Computed values

SSe3SiSn2 (space group Cc) was studied in GGA-PBEsol, where its mean electron mass equals 0.33 m_e.
Within r²SCAN, Ag2GeS2Te (space group Cmc2_1) is found to have a volume of 25.2 Å³/atom.
Within r²SCAN, Fe5MnNi6 (space group Immm) (remark: doubtful: it includes the strain energy of another functional's geometry) is found to have an energy of formation of -0.08 eV/atom.
NaTaO3 (space group Pnma) (at 3 GPa) was studied in r²SCAN, where its hole mass (harmonic mean over directions) equals 2.432 m_e.
TiVN2 (space group R-3m) was studied in revTPSS, where its density of states within about 0.2 eV of the Fermi level equals 0.566 states/eV per atom.
InNbRu2 (space group Fm-3m) was studied in vdW-DF-cx, where its bulk modulus equals 229 GPa.
BaO3Zr (space group R-3) was studied in mBEEF, where its calculated smallest direct gap equals 5.306 eV. In experiments on BaO3Zr (cubic perovskite, Pm-3m), the smallest direct gap is 5.3 eV (Gamma-Gamma).
Within GGA-PBEsol, AgCdInMgS4 (space group Cm) is found to have a calculated smallest direct gap of 0.380 eV.
Within r²SCAN, Sc6GeTe3Se2 (space group C2/m) is found to have a volume of 23.0 Å³/atom.
Within GGA-PBEsol, Ba3Nb2O9Sr (space group P-3m1) (+2.4% uniaxial strain along [11-20], other dimensions held) (remark: doubtful: the result may have an error that comes from the set-up or the analysis) is found to have a mean electron mass of 0.92 m_e.
Within PET-OMat-S (machine-learned potential), AlBN2 (space group P-4m2) (+3% biaxial strain in the (110) plane, other dimensions held) is found to have an energy relative to the unstrained cell of 26.35 meV/atom and a mean in-plane stress, positive in tension of 16.30 GPa.
O2PdRh delafossite (-1.6% uniaxial strain along [0001]) was studied in r²SCAN, where its calculated band gap equals 0.00 eV. In the lab, unstrained O2PdRh (R-3m) shows a band gap of 0 eV (metallic, no gap).
Within TM, Ru3Ni2Cu (space group P3m1) (remark: doubtful: it includes the strain energy of another functional's geometry) is found to have an energy of formation of 0.15 eV/atom.
Pt2S3Se3Sn (space group P3m1) was studied in r²SCAN, where its mean electron mass equals 0.50 m_e.
Co6InNi (space group P4/mmm) (on the lattice of NiCo6Al) was studied in r²SCAN, where its net moment equals 1.37 μB/atom.
Within GGA-PBEsol, CoRu (space group Pmma) is found to have an energy of formation of 0.08 eV/atom.
Within LDA+U, Fe3GeO4 (space group I-42m) (at 1.5 GPa) (remark: not the ground state) is found to have a calculated band gap of 0.00 eV.
Within MACE-MPA-0 (machine-learned potential), Al2In (space group I4/mmm) is found to have a lowest optical phonon at the zone centre (negative if imaginary) of 41.00 cm⁻¹.
O4PtZn2 (space group Imma) (Imma order with 62% unlike pairs) was studied in LDA, where its energy of formation equals -0.98 eV/atom.
Within r²SCAN, SrO (space group P63/mmc) (+1% biaxial strain in the (11-20) plane) is found to have an onset of strong absorption (10 per μm) of 4.198 eV, a reflectance at 589 nm of 10.74 %, a refractive index at 589 nm of 1.975, an extinction coefficient at 589 nm of 0.000, a refractive index at 193 nm of 1.757 and an extinction coefficient at 193 nm of 0.862. In experiments on unstrained SrO (rock-salt, Fm-3m), the refractive index is 1.87 (at 589 nm).
HfIrMnRh (space group P-42m) was studied in PET-OMat-S (machine-learned potential), where its lowest optical phonon at the zone centre (negative if imaginary) equals 59.07 cm⁻¹.
MgTi2B6 (space group P6/mmm) was studied in PET-OMat-S (machine-learned potential), where its bulk modulus equals 218 GPa.
S6SeTeZr4 (space group P3m1) was studied in SCAN+rVV10, where its density of states within about 0.4 eV of the Fermi level equals 0.233 states/eV per atom.
SnS2 (space group R-3m) was studied in RS-DDH (remark: doubtful: the k-mesh, or the interpolation on it, may be too coarse), where its calculated smallest direct gap equals 2.940 eV. In experiments on SnS2 (P-3m1), the smallest direct gap is 2.88 eV (optical measurement).